DFT results

crystal & symmetry & system & theory & remark & result \\
\hline
TbNb4S8 & P63/mmc & - & r²SCAN & 4f moments left out; the magnetic order is undecided & net spin moment 0.04 μB/atom \\
Cd10Ga3O16 & R-3m & - & r²SCAN & - & volume 12.9 Å³/atom \\
LiRuAlSi & P4mm & - & r²SCAN & - & net spin moment 0.00 μB/atom \\
Nb3C2 & R-3c & dilute Cu solute & r²SCAN & - & solution energy of Cu 2.84 eV; solution energy of Cu referenced to its chemical potential at saturation 2.84 eV; Cu impurity relaxation volume Ω_rel 10.9 Å^3; change in heat of solution ΔH_sol on going from the elemental reference to saturation 0.00 eV \\
La5NSe4 & P-1 & - & r²SCAN & - & net spin moment 0.00 μB/atom \\
W3MoS8 & P-6m2 & - & r²SCAN+rVV10 & - & density 6.91 g/cm^3; signed distance to the hull of all other phases (positive above) 0 meV per atom; E_coh 5.59 eV per atom \\
KBaInP2 & Pbcm & - & r²SCAN+rVV10 & - & bulk modulus 34 GPa \\
Hf3SiO8(100) surface & I-42m & - & r²SCAN & - & specific surface energy 1.53 J m⁻² \\
Ca3CdSe4(110) surface & Pm-3m & - & r²SCAN+rVV10 & - & specific surface energy 0.73 J m⁻² \\
NaY14Ga3S12 & Cm & (301) surface & r²SCAN & - & specific surface energy 0.71 J m⁻² \\
Hf3AgC2 & P63/mmc & - & r²SCAN & - & bulk modulus 149 GPa \\
Ti2Ni7 & C2/m & - & r²SCAN & - & formation enthalpy -0.33 eV per atom \\
ordered Hf0.2Ti0.8O2 & P-421m & - & r²SCAN+U & - & G 116 GPa; modulus of elasticity in tension 298 GPa \\
cesium magnesium fluoride(100) surface & Pm-3m & - & r²SCAN+rVV10 & - & specific surface energy 0.51 J m⁻² \\
CaBeO2 & Cmcm & - & r²SCAN & - & formation enthalpy -3.01 eV per atom \\
AcCu8In7O16(010) surface & P2/m & - & r²SCAN & - & specific surface energy 0.85 J m⁻² \\
NaLa5Si12O2N20 & P4 & - & an estimate of Ce³⁺'s light (r²SCAN+U ΔSCF and a learned potential's force constants) & - & estimated Ce³⁺ Stokes shift 0.43 eV; estimated PL linewidth of each Ce(III) doublet component at room temperature 279 meV \\
Ti4ON(112) surface & I41md & - & r²SCAN & - & specific surface energy 2.31 J m⁻² \\
barium nickelate & R-3m & - & r²SCAN & - & density 6.28 g/cm^3; signed distance to the hull of all other phases (positive above) 49 meV per atom; E_coh 4.95 eV per atom \\
CoNiAlSi2 & P3m1 & (01-11) surface & r²SCAN & on the Si side of (01−11), with the saddle 0.10 eV below the gas & kinetic barrier to dissociative adsorption of H2 gas with the r2SCAN meta-GGA 0 eV \\
Ga2Al4O9 & P-3c1 & neutral oxygen vacancy defect & r²SCAN & - & ΔM_tot per vacancy 0.00 μ_B \\
Cd14SnSe16 & Pma2 & copper at an interstitial site & r²SCAN+rVV10 & - & relaxation volume of one Cu interstitial 13.9 Å^3; ΔM_tot of the cell on adding one Cu atom 0.00 μ_B \\
MgGaAlSnN4 & P-421c & (111) surface & r²SCAN & may be polar & specific surface energy 2.25 J m⁻² \\
RaTcO3 & P63/mmc & ion: Cu, by: interstitial, directions: 1 & r²SCAN (on a learned potential's structures, which DFT didn't relax again where its forces were small, with any size correction from that potential's own relaxations) & here with no correction for the supercell's size & interstitial Cu migration barrier along the lowest-energy path 2.80 eV \\
CuScTi2S6 & I41/amd & - & r²SCAN & - & net spin moment 0.00 μB/atom \\
ThMgSbN & P63mc & - & r²SCAN & - & G 46 GPa; modulus of elasticity in tension 119 GPa \\
Ho6Ni13Ga3 & Cmcm & carbon at an interstitial site & r²SCAN & 4f moments left out & C–host binding energy for a single guest atom 0.68 eV; relaxation volume of one C interstitial -2.0 Å^3; ΔM_tot of the cell on adding one C atom 0.27 μ_B \\
HfGe2O6 & P42/mnm & - & HSE06 & - & computed direct band gap 4.37 eV \\
Tl2CeO3 & C2/m & - & r²SCAN & - & density 8.85 g/cm^3; E_coh 4.82 eV per atom \\
Ce2HfO5 & C2/c & - & HSE06 & - & computed direct band gap 2.49 eV; computed band gap in the presence of spin-orbit coupling 2.43 eV \\
Mg2OTe & Pmmn & - & r²SCAN & - & formation enthalpy -1.87 eV per atom \\
KCu3Se2 & P-3m1 & - & r²SCAN & - & computed band-gap energy 1.32 eV \\